Calculated properties

C₆H₃F₅O₃Se (P1̄, #2); HSE06+D3(BJ); calculated E_g^dir: 4.870 eV
PtPbH₆ (R3̄m, #166); TASK; calculated E_g^dir: 4.010 eV
La2NiCuGe2 (P-6m2); DFT (PBEsol); density of states within about 0.2 eV of the Fermi energy: 0.658 states/eV per atom
LiLuPdGe (F-43m); optB86b-vdW; ΔE_f: -0.7 eV atom⁻¹
HfTa₂N (Cmc2₁, #36); MACE-MPA-0 (machine-learned potential) (remark: doubtful: it relaxed to a cell whose proportions differ from the given one's by over 8%); min. optical phonon freq. at Γ (imag. as negative): 52.89 1/cm
Sr3SiO (Pnma), +2.4% biaxial strain in the (001) plane, other dimensions held; DFT (r2SCAN); CBM effective mass: 0.22 m0
C10H4F3NO2S (P21/c); r2SCAN+D3(BJ); minimum distance from F to its nearest neighbors: 1.346 Å; longest F–X distance (X = first-shell neighbor): 1.355 Å
CaSn2S3 (P-3m1); DFT (r2SCAN); directionally averaged hole effective mass (harmonic mean): 0.208 m0; optical transition energy (median): 3.671 eV
Ba2Ag2Zn4GaPb (C2), -0.8% uniaxial strain along [010]; SOGGA; cell volume per atom: 23 Å^3/atom
NbTa₅Mo₆ (Immm, #71), P = 3 GPa; hybrid DFT (HSE06); density of states within about 0.4 eV of the Fermi energy: 0.623 states/eV per atom
WPt₂Co (Cmcm, #63), P = 4 GPa; DFT (PBEsol); a: 5.314 Å; cell length b: 9.425 Å; cell parameter along the c axis: 4.368 Å; D_calc: 19.22 g/cm3; average distance from each atom to its closest neighbor: 2.621 Å; minimum distance from W to its nearest neighbors: 2.621 Å
PbCa₂CuSi₂O₈ (P3̄m1, #164), fixed BaCa₂CuSi₂O₈ cell; revTPSS; density of states within about 0.4 eV of the Fermi energy: 0.181 states/eV per atom; near-E_F spin polarization: -99.70 %; largest local magnetic moment (spin contribution): 0.713 μB
PbSnCuSe₃ (P2₁/m, #11); PET-OMat-S (machine-learned potential); bulk elastic modulus: 29 GPa
Cr₄AgHgSe₈ (F4̄3m, #216); PBEsol+SOC; net magnetization: 0.8 μB per atom
NbW₄Mo₂ (Cm, #8), -1.5% isotropic strain within the (001) plane; DFT (r2SCAN); longest W–X distance (X = first-shell neighbor): 3.209 Å; ε_zz (z normal to the (001) plane): 1.487 %
Mn2BiSb3 (Fmm2), on the lattice of Ti2BiSb3; PBEsol+DMFT; largest long-lived d-shell local moment in the paramagnetic state: 3.247 μB; maximum short-time (τ = 0) d-shell moment: 3.462 μB
SnWO₅ (C2, #5); GW (G₀W₀@HSE06); calculated E_gap: 4.4 eV
PbSnMgTe3 (C2); mBJ; optical absorption threshold at 10 per micron: 1.401 eV; reflectivity R(λ = 589 nm): 54.99 %; index of refraction n for 589 nm light: 5.442; Im(ñ) at 589 nm: 2.620; index of refraction n for 193 nm light: 1.349; Im(ñ) at 193 nm: 2.082
V₄MoGe₃ (I4/mcm, #140); DFT (r2SCAN); density of states within about 0.4 eV of the Fermi energy: 0.675 states/eV per atom; Hill-averaged shear modulus G_H: 113.1 GPa; Young's modulus E in the Hill approximation: 284.6 GPa; second-order elastic constant C11: 397.0 GPa; second-order elastic constant C12: 111.7 GPa; second-order elastic constant C13: 101.8 GPa
Ni₂Fe₂Co₃ (R3m, #160); SevenNet-0 (machine-learned potential) (remark: without LO-TO splitting); top zone-centre optical mode: 330 1/cm
LaSn₂TaO₆ (Fm3̄m, #225); DFT (PBEsol); ΔE_f: -2.1 eV atom⁻¹
Ba3Zn2Ge2 (Immm); DFT (r2SCAN); cell volume per atom: 31 Å^3/atom
CaCo₃CuB (P6/mmm, #191), +1.5% isotropic strain within the (0001) plane; DFT (PBEsol); density of states within about 0.4 eV of the Fermi energy: 1.120 states/eV per atom; near-E_F spin polarization: -61.79 %; largest local magnetic moment (spin contribution): 0.886 μB; energy difference ΔE with respect to the unstrained lattice: 3.291 meV atom⁻¹; mean in-plane stress σ_∥ (positive = tensile): 2.724 GPa
Bi₃Se₄ (R3̄m, #166), P = 1 GPa; GFN1-xTB (tight binding) (remark: doubtful: it relaxed to a cell whose proportions differ from the given one's by over 8%); cell volume per atom: 25 Å^3/atom; vs experimental value: Bi3Se4 (R-3m) at ambient pressure: volume = 29.67 Å³/atom (diffraction)
Mn₂PdNiSb₂ (R3m, #160), +2% isotropic strain within the (0001) plane; DFT (r2SCAN); calculated E_gap: 0.0 eV
C₆H₂Cl₂O₄ (P2₁/c, #14), +1% isotropic strain within the (001) plane; DFT (LDA); calculated E_gap: 1.0 eV
W₂Mo₄AlGa (P1̄, #2), Pmmm-ordered; DFT (r2SCAN); density of states within about 0.4 eV of the Fermi energy: 0.418 states/eV per atom
Sr2RuAlO6 (Fm-3m); DFT (r2SCAN) (remark: not the ground state); largest local magnetic moment (spin contribution): 1.963 μB
SrPtO₃ (Imma, #74); BLYP (remark: doubtful: the gap is so narrow that the bands may be inverted); CBM effective mass: 3.28 m0
FeC₆Ge₂N₆ (P3̄, #147); r2SCAN+rVV10 (remark: doubtful: the cell's symmetry or starting geometry may have kept it from a lower structure); cell volume per atom: 16 Å^3/atom
Zr₄C₂AsSe (P6̄m2, #187); DFT (r2SCAN); ΔE_f: -1.3 eV atom⁻¹
Nb3CoFe2 (P4/mmm); PBEsol+DMFT; largest long-lived d-shell local moment in the paramagnetic state: 1.076 μB; maximum short-time (τ = 0) d-shell moment: 1.977 μB; ratio of the quasiparticle effective mass to the band mass: 2.568